Computed values

[PET-OMAD-S (machine-learned potential)] Hf3Ti2Ga3 in P6_3/mcm, hexagonal, (0001)-plane biaxial strain: +2.4%: strain energy per atom = 14.84 meV/atom, average in-plane stress (tensile positive) = 5.235 GPa
[PBE+D3(BJ)] copper(II) chloride in P4/mmm, tetragonal: mass per unit volume = 2.987 g/cm^3, average nearest-neighbor distance = 2.244 Å, lattice parameter a = 4.487 Å, cell length c = 3.711 Å, smallest separation between any copper atom and another atom = 2.244 Å [lab value: CuCl2 (monoclinic, C2/m): density = 3.4 g/cm³ (298 K)]
[r2SCAN meta-GGA] BaHfTi2O7 in Imma, orthorhombic, at p = 4 GPa: longest Ti–X distance (X = first-shell neighbor) = 2.031 Å, volume change = -2.147 %
[AM05] CdPbSSe in Pmm2, orthorhombic, fixed CdHgSSe cell: theoretical E_g = 0.45 eV
[r2SCAN meta-GGA] KLi3GeO4 in P-1, -1.5% biaxial strain in the (001) plane: theoretical E_g = 4.42 eV
[MACE-MPA-0 (machine-learned potential)] PtPdTe2Se2 in Pm, monoclinic, ε_[010] = +1.2%, uniaxial: atomic volume = 23.5 A^3/atom
[GGA-PBEsol] GaBP2 in R3m: bulk elastic modulus = 111 GPa
[DFT-LDA] ordered Sc0.875In0.125N in C2/m, monoclinic (remark: doubtful: it includes the strain energy of another functional's geometry): E_f = -2.07 eV per atom
[DFT-LDA] tungsten trioxide in P4/nmm, tetragonal: atomic volume = 13.6 A^3/atom [lab value: volume = 13.83 Å³/atom (diffraction)]
[PET-MAD-S 1.6 (machine-learned potential)] HgPbSSe in R3m: min. optical phonon freq. at Γ (imag. as negative) = 51.91 cm⁻¹
[vdW-DF] CoCu3 in Cmme: total magnetic moment per atom = 0.42 μ_B/atom
[PET-OMat-S (machine-learned potential)] NiCu3Al4 in P4/mmm, tetragonal, (110)-plane biaxial strain: -1.5%: strain energy per atom = 4.285 meV/atom, average in-plane stress (tensile positive) = -3.623 GPa